In the lab, Pd (Fm-3m) shows a bulk modulus of 193 GPa (fcc, 298 K, from elastic constants). When Pd is calculated with LDA, the bulk modulus is 228 GPa.

Measurements on Ni (Fm-3m) find a bulk modulus of 177.3 GPa (fcc). We ran PBEsol on Ni (Fm-3m) (remark: doubtful) and found that its bulk modulus is 228 GPa.

As measured, Co (Fm-3m) has a bulk modulus of 187 GPa (fcc). When Co (Fm-3m) is calculated with LAK, the bulk modulus is 184 GPa.

Experiment gives As2Se3 (amorphous) a bulk modulus of 14.038 GPa (298 K, isothermal, ultrasonic interferometry). When As2Se3 (C2/m, No. 12) is calculated with PBE+D4, the bulk modulus is 34 GPa.

We ran MACE-MPA-0 (machine-learned potential) on Fe2Cr2C (P4/mmm, No. 123) and found that its bulk modulus is 188 GPa.

When CuRu (Pm-3m, No. 221) is calculated with LDA (remark: doubtful), the bulk modulus is 270 GPa.

When AlMg3 (Pm-3m, No. 221) is calculated with CHGNet 0.3.0 (machine-learned potential), the bulk modulus is 43 GPa.

As measured, ThS (Fm-3m) has a bulk modulus of 145 GPa (high-pressure X-ray diffraction). We ran PBEsol on ThS (Fm-3m, No. 225) and found that its bulk modulus is 132 GPa.

When In3PAsSb (Cm, No. 8) is calculated with PBEsol, the bulk modulus is 54 GPa.

When RuPd3 (Pm-3m, No. 221) is calculated with PBE, the bulk modulus is 201 GPa.

As measured, LaP (Fm-3m) has a bulk modulus of 67 GPa. When rock-salt LaP (Fm-3m) is calculated with PET-OMAD-S (machine-learned potential), the bulk modulus is 68 GPa.

Experimentally, Sc (P63/mmc) has a bulk modulus of 56.9 GPa. When fcc Sc is calculated with AM05, the bulk modulus is 55 GPa.

Experimentally, Cu (Fm-3m) has a bulk modulus of 140 GPa (cold-drawn). When Cu is calculated with optB86b-vdW, the bulk modulus is 151 GPa.

Experimentally, Au (Fm-3m) has a bulk modulus of 180 GPa (fcc). We ran PBE on Au and found that its bulk modulus is 146 GPa.

When Al2Ga2SbBi3 (Pm, No. 6) is calculated with MACE-MPA-0 (machine-learned potential) (remark: doubtful: it relaxed to a cell whose proportions differ from the given one's by over 8%), the bulk modulus is 14 GPa.

When VOTe (Cmmm) is calculated with PET-OMat-S (machine-learned potential), the bulk modulus is 91 GPa.

When Al3HgLa (I4mm, No. 107) is calculated with PBE, the bulk modulus is 71 GPa.

We ran SevenNet-l3i5 (machine-learned potential) on Tc4MgO8 (R-3m, No. 166) and found that its bulk modulus is 85 GPa.

We ran MACE-MPA-0 (machine-learned potential) on CuCo2Ta (P3m1, No. 156) and found that its bulk modulus is 142 GPa.

We ran PBE on SnCdS2 (R-3m, No. 166) and found that its bulk modulus is 62 GPa.

We ran AM05 on TiSF2 (P4/mmm, No. 123) (same cell size and shape as HfSF2) and found that its bulk modulus is 47 GPa.

Measurements on BeSe (F-43m) find a bulk modulus of 92.2 GPa. We ran PET-OMat-S (machine-learned potential) on B3 BeSe and found that its bulk modulus is 74 GPa.

When WFePtNi (P4mm) is calculated with PET-OMat-S (machine-learned potential), the bulk modulus is 220 GPa.

We ran PET-MAD-S 1.6 (machine-learned potential) on Cd5Mg5S2Se8 (Cm) and found that its bulk modulus is 50 GPa.

We ran SevenNet-0 (machine-learned potential) on NaLaZr2O6 (P4/mmm) and found that its bulk modulus is 162 GPa.

When GaIn2Sb3 (P3m1, No. 156) is calculated with PBEsol, the bulk modulus is 45 GPa.

Measurements on Ti (α (hcp), P63/mmc) find a bulk modulus of 107.3 GPa (298 K, derived from measured elastic constants). We ran GFN1-xTB (tight binding) on Ti (Fm-3m, No. 225) and found that its bulk modulus is 155 GPa.

We ran LDA on ScGe2SbSe5 (P3m1) and found that its bulk modulus is 54 GPa.

When TlCsI3 (Pm-3m, No. 221) is calculated with PBEsol, the bulk modulus is 21 GPa.

When SnHfSi2O8 (Immm, No. 71) is calculated with PBEsol, the bulk modulus is 249 GPa.

When Mo6SbSe8 (R-3) is calculated with GFN1-xTB (tight binding), the bulk modulus is 59 GPa.

We ran revPBE+D3(BJ) on ZnSiN2 (P3m1) and found that its bulk modulus is 179 GPa.